Task: estimate the rVV10 result for InSbS<sub>2</sub>Se (P2<sub>1</sub>/m).
Answer: volume 27.3 Å³ per atom

Q: What does SevenNet-l3i5 (machine-learned potential) give for LaCu<sub>2</sub>P<sub>2</sub> (I4/mmm)?
A: The volume is 17.4 Å³ per atom.

Task: estimate the DFT (r2SCAN) result for Ba<sub>3</sub>SrRhAu (Pmm2).
Answer: volume 37.7 Å³ per atom

Task: estimate the DFT (r2SCAN) result for ordered CdTe<sub>0.5</sub>Se<sub>0.5</sub> (Pmc2<sub>1</sub>).
Answer: volume 32.0 Å³ per atom

Task: estimate the DFT (r2SCAN) result for ordered ScHf<sub>0.5</sub>Zr<sub>0.5</sub>Rh<sub>6</sub> (I4/mmm).
Answer: volume 15.0 Å³ per atom

Task: estimate the SevenNet-l3i5 (machine-learned potential) result for Fe<sub>2</sub>Pt<sub>2</sub>PdNi (Cm).
Answer: volume 13.7 Å³ per atom

Q: What does DFT (PBEsol) give for Ca<sub>4</sub>Sn<sub>2</sub>S<sub>3</sub>O<sub>5</sub> (Pm)?
A: The volume is 17.2 Å³ per atom.

Task: estimate the PET-OMAD-S (machine-learned potential) result for SrAu<sub>2</sub>ZnSn (I-4m2).
Answer: volume 22.6 Å³ per atom

Q: What does PET-OMat-S (machine-learned potential) give for CoPtCu<sub>2</sub> (I4/mmm)?
A: The volume is 12.7 Å³ per atom.

Q: What does DFT (PBEsol) give for TiTaW<sub>4</sub> (Cmmm)?
A: The volume is 15.9 Å³ per atom.

Q: What does DFT (PBEsol) give for Ti<sub>2</sub>MnPd<sub>3</sub>Cd<sub>2</sub> (Fmmm) (remark: doubtful)?
A: The volume is 15.6 Å³ per atom.

Q: What does rVV10 give for UNI (P4/nmm)?
A: The volume is 24.5 Å³ per atom.
Experimentally, UNI (P4/nmm) has a volume of 24.43 Å³/atom (diffraction).